Simulation summary

Calculations on C12H6Se6 (C2/c, #15) with BEEF-vdW yield a volume of 17.4 Å³/atom. As measured, it has a volume of 16.01 Å³/atom (295 K, diffraction). Calculations on Pb4SSeTe2 (P4/mmm, #123) with SevenNet-l3i5 (machine-learned potential) yield an energy of formation of -0.44 eV/atom.